Computed values

[DFT-HSE06] Rb3MoN3 (space group C2/m): net moment = 0.0 μB per atom
[DFT-r2SCAN] ordered TlAgHg0.5Zn1.5As2Se6 (space group P1): lattice thermal conductivity in its best direction at 300 K by the Boltzmann equation in r2SCAN = 0.30 W/(m K)
[G0W0 from r2SCAN] Si4BC4P (space group R3m): calculated least direct gap by G0W0 with spin-orbit coupling = 3.13 eV, calculated excess of the least direct gap over the band gap by G0W0 with spin-orbit coupling = 1.98 eV
[anisotropic Eliashberg theory in r2SCAN] ZrNbN (space group P4/nmm): superconducting temperature by anisotropic Eliashberg theory in r2SCAN = 4.4 K
[DFT-r2SCAN] Y2S3 (space group P-4m2): shear modulus = 48 GPa, Young's modulus = 122 GPa
[DFT-HSE06] YVO4 (space group I41/amd), temperature: 600: lattice thermal conductivity in its best direction at 600 K by the Boltzmann equation in HSE06 = 5.81 W/(m K), mean lattice thermal conductivity with one isotope of each element at 600 K by the Boltzmann equation in HSE06 = 4.55 W/(m K), share of the heat-carrying phonons' scattering that is by four-phonon collisions at 600 K by the Boltzmann equation in HSE06 = 13.7 %, free path beyond which half of the heat is carried at 600 K by the Boltzmann equation in HSE06 = 9.2 nm, lattice thermal conductivity along a at 600 K by the Boltzmann equation in HSE06 = 3.92 W/(m K), lattice thermal conductivity along b at 600 K by the Boltzmann equation in HSE06 = 3.92 W/(m K)
[DFT-r2SCAN] Bi2P3N7 (space group P-421m): net moment = 0.0 μB per atom
[DFT-r2SCAN] ScZrPd6 (space group P4/mmm): net moment = 0.0 μB per atom
[r2SCAN+U] LiBaV2Si4O12 (space group C2/m): volume = 11 Å³ per atom
[DFT-HSE06] YScTe2Se2 (space group P21): calculated band gap = 1.1 eV
[DFT-r2SCAN] orthorhombic Zr3N4, (302) surface plane (remark: may be polar): surface energy = 1.9 J/m²
[strained cells' levels (r2SCAN, without spin-orbit coupling)] AgSi2P3 (space group Cc), temperature: 600, bands: hse06, carriers: electrons, doping: 19: electrons' deformation potential = 2.4 eV
[Boltzmann equation in PET-MAD, on a structure that the potential relaxed and DFT didn't] Ba3Lu2O6 (space group R-3c), temperature: 300: share of the lattice thermal conductivity that is tunnelling between modes at 300 K by the Boltzmann equation in a learned potential = 15.95 %, share of the heat-carrying phonons' scattering that is by four-phonon collisions at 300 K by the Boltzmann equation in a learned potential = 11.2 %, free path beyond which half of the heat is carried at 300 K by the Boltzmann equation in a learned potential = 16.1 nm, lattice thermal conductivity along a at 300 K by the Boltzmann equation in a learned potential = 2.27 W/(m K), lattice thermal conductivity along b at 300 K by the Boltzmann equation in a learned potential = 2.27 W/(m K), lattice thermal conductivity along c at 300 K by the Boltzmann equation in a learned potential = 4.60 W/(m K)
[r2SCAN+rVV10, harmonic] Ca4Sc3N5 (space group R-3m): lowest optical phonon at Γ (negative if imaginary) by r2SCAN = 13 cm⁻¹, highest phonon at Γ without the LO shift by r2SCAN = 608 cm⁻¹, lowest phonon among the waves that double the cell (negative if imaginary) by r2SCAN = 8 cm⁻¹, most imaginary phonon (negative, or 0 if there is none) by r2SCAN = 0 cm⁻¹, top of the phonon spectrum by r2SCAN = 608 cm⁻¹, mean phonon frequency by r2SCAN = 313 cm⁻¹
[DFT-HSE06] GaCrF6 (space group R32) (remark: without scattering by spins): lattice thermal conductivity along a at 300 K by the Boltzmann equation in HSE06 = 6.92 W/(m K), lattice thermal conductivity along b at 300 K by the Boltzmann equation in HSE06 = 6.92 W/(m K), lattice thermal conductivity along c at 300 K by the Boltzmann equation in HSE06 = 9.75 W/(m K), mean lattice thermal conductivity with one isotope of each element at 300 K by the Boltzmann equation in HSE06 = 7.87 W/(m K), lattice thermal conductivity in its best direction at 300 K by the Boltzmann equation in HSE06 = 9.75 W/(m K)
[DFT-HSE06] CuScO2 (space group P2/c): net moment = 0.0 μB per atom
[r2SCAN, for the best-conducting or the mean polarisation] TaVRe2 (space group Fm-3m) (remark: above a zero of ε1 at 0.36 eV that is too damped to count): energy of the lowest plasmon for the best-conducting or the mean polarisation = 16.29 eV
[r2SCAN+U] CaFeO3 (space group Pnma): bulk modulus = 171 GPa
[r2SCAN+rVV10] RbCu2NbTe4 (space group Ama2): density = 5.49 g/cm³, cohesive energy = 3.79 eV/atom
[DFT-HSE06] SiC (space group P-3m1): energy of formation = -0.2 eV per atom [measured: SiC (F-43m): formation enthalpy = -73.1 kJ/mol, or -0.379 eV per atom (give or take 0.033, at 298 K)]
[DFT-r2SCAN] UNi2Si2 (space group I4/mmm): density = 9.15 g/cm³, energy above competing phases = -87 meV/atom, cohesive energy = 5.52 eV/atom, states at Fermi level = 0.56 per eV per atom
[DFT-HSE06] zinc-blende CdSe (space group F-43m): net moment = 0.0 μB per atom
[r2SCAN+rVV10] Na2HgSiS4 (space group I-4): energy of formation = -0.9 eV per atom
[r2SCAN+U] RuWO4 (space group Cmmm): largest atomic moment = 0.57 μB, magnetisation = 0.00 T, size of the spin polarisation at Fermi level = 0.00 %, lead of parallel spins over the best other order = -18 meV per magnetic atom
[DFT-r2SCAN] Cs2CuNbTe4 (space group Fddd): shear modulus = 4 GPa, Young's modulus = 12 GPa
[DFT-r2SCAN] Nb2Ge (space group Pmmn): energy of formation = -0.4 eV per atom
[DFT-r2SCAN] TiRuAl2Si2 (space group F222): net moment = 0.0 μB per atom
[DFT-r2SCAN] YScTe2 (space group R-3m): net moment = 0.0 μB per atom
[DFT-r2SCAN] ordered Ga0.25Al0.75As (space group R3m), (11-20) surface plane: surface energy = 0.8 J/m²
[Boltzmann equation in r2SCAN+U, with Mo's mass set to 45] MoBO3 (space group R-3c), temperature: 300, mass of: Mo, mass: 45.0 (remark: without scattering by spins): mean lattice thermal conductivity at 300 K by the Boltzmann equation in r2SCAN+U, with one element's mass changed = 43.72 W/(m K), lattice thermal conductivity in its best direction at 300 K by the Boltzmann equation in r2SCAN+U, with one element's mass changed = 44.71 W/(m K), lattice thermal conductivity in its worst direction at 300 K by the Boltzmann equation in r2SCAN+U, with one element's mass changed = 41.73 W/(m K), ratio of the best direction's lattice thermal conductivity to the worst's at 300 K by the Boltzmann equation in r2SCAN+U, with one element's mass changed = 1.07, mean lattice thermal conductivity with one isotope of each element at 300 K by the Boltzmann equation in r2SCAN+U, with one element's mass changed = 45.41 W/(m K), lattice thermal conductivity along a at 300 K by the Boltzmann equation in r2SCAN+U, with one element's mass changed = 44.71 W/(m K)
[DFT-r2SCAN] RhIrO4 (space group P-421m): density = 9.47 g/cm³, energy above competing phases = -4 meV/atom, cohesive energy = 4.96 eV/atom, states at Fermi level = 0.33 per eV per atom
[r2SCAN+U] NiCoO3 (space group R-3): net moment = 0.2 μB per atom